Simulation summary

C3H20N4S10 (Fmm2) was studied in r2SCAN+D3(BJ), where its E_form equals -0.22 eV atom⁻¹. CuSbS2 (R3m) was studied in PBEsol, where its E_form equals -0.02 eV atom⁻¹. In experiments on CuSbS2 (Pnma), the formation enthalpy is -126.9 kJ/mol (powder, 298 K, EMF with a Cu+ solid electrolyte). Within r2SCAN, Ti3TaCu3 (R3m) is found to have an E_form of 0.14 eV atom⁻¹. AgLaO2 (R-3m) was studied in RPA@r2SCAN, where its E_form equals -2.29 eV atom⁻¹. Au4Ag (I4/m) was studied in SOGGA, where its E_form equals -0.03 eV atom⁻¹. Ti3NbC2N2 (R3m) was studied in HSE06 (remark: doubtful: it includes the strain energy of another functional's geometry), where its E_form equals -1.31 eV atom⁻¹. Ca2Cu3PdGe2P2 (C2) was studied in PET-OMat-S (machine-learned potential), where its E_form equals -0.57 eV atom⁻¹. CoPdSi (P4/nmm) was studied in TPSS (remark: doubtful: it includes the strain energy of another functional's geometry), where its E_form equals -0.55 eV atom⁻¹. Within RPA@PBEsol, MoMn3B4 (Pm) (remark: doubtful: it includes the strain energy of another functional's geometry) is found to have an E_form of -0.43 eV atom⁻¹. Within HSE06, SrCu4Sb4 (I4/m) is found to have an E_form of -0.11 eV atom⁻¹. Within r2SCAN+SOC, HgBe2SeTe2 (C222) (remark: doubtful: it includes the strain energy of another functional's geometry) is found to have an E_form of -0.20 eV atom⁻¹. HfMnAu6 (C2/m) was studied in r2SCAN, where its E_form equals -0.34 eV atom⁻¹. In2Ga4P3Sb3 (P3m1) was studied in LDA (remark: doubtful: it includes the strain energy of another functional's geometry), where its E_form equals -0.14 eV atom⁻¹. Within MACE-MPA-0 (machine-learned potential), ZnCd2S2Se (I4mm) is found to have an E_form of -0.45 eV atom⁻¹. Within LDA, SrYMg4Pd2 (Amm2) (remark: doubtful: it includes the strain energy of another functional's geometry) is found to have an E_form of -0.47 eV atom⁻¹. ZrTiWTe6 (P-31m) was studied in PET-MAD-S 1.6 (machine-learned potential) (remark: doubtful: it includes the strain energy of another functional's geometry), where its E_form equals -0.57 eV atom⁻¹. Within PBEsol, Na2LaInSe4 (P2/m) is found to have an E_form of -1.21 eV atom⁻¹. Within r2SCAN, Cs4WO5 (I4) is found to have an E_form of -2.06 eV atom⁻¹. Ge2HgS2Te (P-3m1) was studied in r2SCAN, where its E_form equals -0.04 eV atom⁻¹. Within PBEsol, B2Al6N4Sb3As (Cm) is found to have an E_form of -0.04 eV atom⁻¹. TiNiGeSi (Pmn21) was studied in optPBE-vdW, where its E_form equals -0.34 eV atom⁻¹. Within PBEsol, Ga4AsSb3 (I-42m) is found to have an E_form of -0.17 eV atom⁻¹. LiMgAg2Au3 (C2) was studied in PBEsol, where its E_form equals -0.24 eV atom⁻¹. CaIrCoSi2 (C2) was studied in MACE-MPA-0 (machine-learned potential), where its E_form equals -0.77 eV atom⁻¹.